Simulation summary

LiGaAs (space group P3̄m1) was studied in r2SCAN, where its bulk modulus equals 52 GPa.
Ba₂Zn₅O₇ (space group Cmc2₁) was studied in r2SCAN, where its bulk modulus equals 96 GPa.
CuMoO₄-III (space group P1̄) was studied in r2SCAN+U, where its bulk modulus equals 110 GPa. Experimentally, it has a bulk modulus of 62 GPa (α, third-order Birch-Murnaghan fit, B' = 5.1, high-pressure powder XRD).
Within r2SCAN+rVV10, SrLaAgTe₃ (space group Pnma) is found to have a bulk modulus of 38 GPa.
Within r2SCAN+rVV10, SnSb₂Te₄ (space group R3m) is found to have a bulk modulus of 32 GPa. In experiments on SnSb2Te4 (R-3m), the bulk modulus is 31.6 GPa (300 K, high-pressure powder XRD).
Within r2SCAN, K₅Na₂LiSi₈ (space group P2₁2₁2₁) is found to have a bulk modulus of 20 GPa.
Within r2SCAN+U, Li₂TiO₃ (space group Immm) is found to have a bulk modulus of 136 GPa.
Zr5CoSb3 (space group P63/mcm) was studied in PBEsol, where its bulk modulus equals 128 GPa.
Within r2SCAN, Sc₃Hf₆Ir₆PdPt₂Bi₃Sb₆ (space group Imm2) is found to have a bulk modulus of 143 GPa.
K₃Ta₃O₆(BO₃)₂ (space group P6̄2m) was studied in r2SCAN, where its bulk modulus equals 166 GPa.
Within r2SCAN, SrNiBN (space group P4/nmm) is found to have a bulk modulus of 115 GPa.
Li₂MgGa₄ (space group P6₃/mmc) was studied in r2SCAN, where its bulk modulus equals 56 GPa.
Within r2SCAN+rVV10, AgGaSi2P4 (space group I-4) is found to have a bulk modulus of 97 GPa.
Zr₆SiB₁₁ (space group P6̄2m) was studied in r2SCAN, where its bulk modulus equals 229 GPa.
Within r2SCAN, AgIn(SeO₄)₂ (space group C2/m) is found to have a bulk modulus of 40 GPa.
Within r2SCAN+U, VO (space group C2/m) is found to have a bulk modulus of 172 GPa.
Within r2SCAN, Nd2Zn5Ge3 (space group P4mm) is found to have a bulk modulus of 83 GPa.
NbMoSi₄P₈ (space group Pm) was studied in r2SCAN+D4, where its bulk modulus equals 53 GPa.
Within r2SCAN+rVV10, MgZn₃Sb₄ (space group Pc) is found to have a bulk modulus of 52 GPa.
Within r2SCAN, Lu3O4F (space group C2) is found to have a bulk modulus of 125 GPa.
Within r2SCAN, Ca₂SnO₄ (space group Pbca) is found to have a bulk modulus of 133 GPa. In the lab, Ca2SnO4 (orthorhombic Pb2PtO4-type, Pbam) shows a bulk modulus of 125 GPa (300 K, high-pressure synchrotron powder XRD).
CdBi4 (space group P21/c) was studied in r2SCAN, where its bulk modulus equals 26 GPa.
Within r2SCAN, MoRuIrB₆ (space group Ama2) is found to have a bulk modulus of 312 GPa.
Within r2SCAN+U, FeAuO₂ (space group P4₂/mcm) is found to have a bulk modulus of 129 GPa.
Within r2SCAN, In₆GaSnO₁₂ (space group R3̄) is found to have a bulk modulus of 163 GPa.
Within r2SCAN, Cs₄Pb₃Sn (space group P4̄3n) is found to have a bulk modulus of 10 GPa.
Pd7S8 (space group P-4) was studied in r2SCAN, where its bulk modulus equals 80 GPa.
Within r2SCAN+rVV10, BaCa₆Mg₃Sn₂Si₆O₂₄ (space group P3̄) is found to have a bulk modulus of 112 GPa.
Within r2SCAN, LiRu₇N (space group Imm2) is found to have a bulk modulus of 249 GPa.
Within r2SCAN, LiPd₄O₅ (space group P2/m) is found to have a bulk modulus of 145 GPa.
AlS (space group P2/m) was studied in r2SCAN, where its bulk modulus equals 30 GPa.
Rb₅Cu₅O₈(O₂)₂ (space group C2/m) was studied in r2SCAN+U, where its bulk modulus equals 19 GPa.